First-principles data

Pd2Ni2SiGe3 in Pm, -3% biaxial strain in the (001) plane, other dimensions held / r2SCAN+rVV10 / average DOS within approximately ±0.2 eV of the Fermi level 0.307 states/eV per atom
fcc nickel / LDA / average volume per atom 10 Å³/atom [measured: volume 10.94 Å³/atom (diffraction)]
monoclinic zirconium tetrachloride in P2/c / r2SCAN+D3(BJ) / calculated smallest direct gap 3.993 eV
GaBN2 in Aem2 / r2SCAN+rVV10 / average volume per atom 11 Å³/atom
rhombohedral Bi1 Sb3 Se3 Te3 in R3m, ε_[100] = +0.8%, uniaxial / PBE+D3(BJ) / a-axis lattice constant 4.201 angstrom / c-axis length 57.92 angstrom / density 6.753 g/cm³ / mean nearest-neighbour (NN) spacing 2.948 angstrom / shortest Se nearest-neighbour distance 2.820 angstrom / longest Se bond length in the first coordination shell 3.078 angstrom
orthorhombic C1 N1 Ta1 V1 in Pmm2, 4 GPa / PBE / a-axis lattice constant 2.776 angstrom / lattice constant b 2.902 angstrom / c-axis length 4.984 angstrom / density 10.67 g/cm³ / mean nearest-neighbour (NN) spacing 2.159 angstrom / average distance from the Ta site to its 6 nearest neighbors 2.193 angstrom
rhombohedral Bi1 Fe1 La1 O6 Sc1 in R3, (0001)-plane biaxial strain: +0.8% / mBJ / largest atomic spin magnetic moment 4.107 μB
tetragonal BST50 in P4/mmm / PBE / density 5.495 g/cm³ / mean nearest-neighbour (NN) spacing 2.142 angstrom / a-axis lattice constant 3.979 angstrom / c-axis length 7.954 angstrom / average distance from the Ti site to its 6 nearest neighbors 1.989 angstrom
NiAs-type MgTe in P63/mmc, +2% biaxial strain in the (10-10) plane / SevenNet-l3i5+D3(BJ) (machine-learned potential) / average volume per atom 26 Å³/atom [measured: unstrained MgTe (P63mc): volume 32.42 Å³/atom (diffraction)]
monoclinic Ga1 In1 O3 in Cm / PBE / a-axis lattice constant 12.53 angstrom / lattice constant b 3.226 angstrom / c-axis length 6.445 angstrom / density 6.162 g/cm³ / mean nearest-neighbour (NN) spacing 1.977 angstrom / lattice angle β of the conventional cell 105.8 °
tetragonal Ba2 Hf1 O6 Ta1 in P4/mmm, ε_[001] = -1.2%, uniaxial / PBE / a-axis lattice constant 4.179 angstrom / c-axis length 8.246 angstrom / density 8.418 g/cm³ / mean nearest-neighbour (NN) spacing 2.237 angstrom / shortest Ta nearest-neighbour distance 2.021 angstrom / longest Ta bond length in the first coordination shell 2.089 angstrom
orthorhombic Hf1 O5 W1 in Pmn2$_{1}$ / r2SCAN / calculated bandgap energy 1.4 eV
In4AlN5 in I4/mmm / PBEsol / calculated bandgap energy 0.3 eV
BaCaTi2O6 in P4/mmm, +1.5% biaxial strain in the (001) plane / r2SCAN / calculated smallest direct gap 2.452 eV
orthorhombic lithium hydrosulfide in Ama2, applied [001]–[010] shear of +6.75% / HSE06 / calculated smallest direct gap 4.641 eV
stannite-type Cu2CoSiS4 / r2SCAN (remark: not the ground state; doubtful: it includes the strain energy of another functional's geometry) / heat of formation -0.6 eV per atom
tetragonal ordered Si$_{1.5}$Sn$_{0.5}$C in I-4m2 / PET-OMat-S (machine-learned potential) / elastic stiffness coefficient c$_{11}$ 234.2 GPa / elastic stiffness coefficient c$_{12}$ 20.97 GPa / elastic stiffness coefficient c$_{13}$ 42.20 GPa / elastic stiffness coefficient c$_{33}$ 145.2 GPa / elastic stiffness coefficient c$_{44}$ -15.83 GPa
Zr8CN7 in C2/m, +2.4% uniaxial strain along [100] / PBE / average volume per atom 12 Å³/atom
cubic Ir1 O6 Pb2 Sr1 in Fm-3m / PBEsol / heat of formation -1.3 eV per atom
orthorhombic H4 Pb1 in Cmcm / PBEsol / average DOS within approximately ±0.2 eV of the Fermi level 0.166 states/eV per atom
trigonal Al1 As1 Ga1 P1 in P3m1, (0001)-plane biaxial strain: +0.5% / PBEsol (remark: doubtful) / static relative permittivity 13
La2Ni5Cu5 in Amm2, -4.5% biaxial strain in the (001) plane / optB88-vdW / average DOS within approximately ±0.4 eV of the Fermi level 0.516 states/eV per atom
monoclinic ordered In$_{0.875}$Al$_{0.125}$N in Pm / HSE06 / calculated bandgap energy 1.0 eV
fluorite-type purple plague, in the AuGa$_{2}$ lattice / PET-OMat-S (machine-learned potential) / aggregate compressional wave velocity V$_{P}$ 3.481 km s⁻¹ / transverse sound velocity v$_{t}$ of the polycrystalline aggregate 1.033 km s⁻¹ / Debye characteristic temperature from elastic data 129.5 K [measured: unstrained AuAl2 (Fm-3m): Debye temperature 192 K (from 197Au recoil-free fraction, Mössbauer recoil-free fraction)]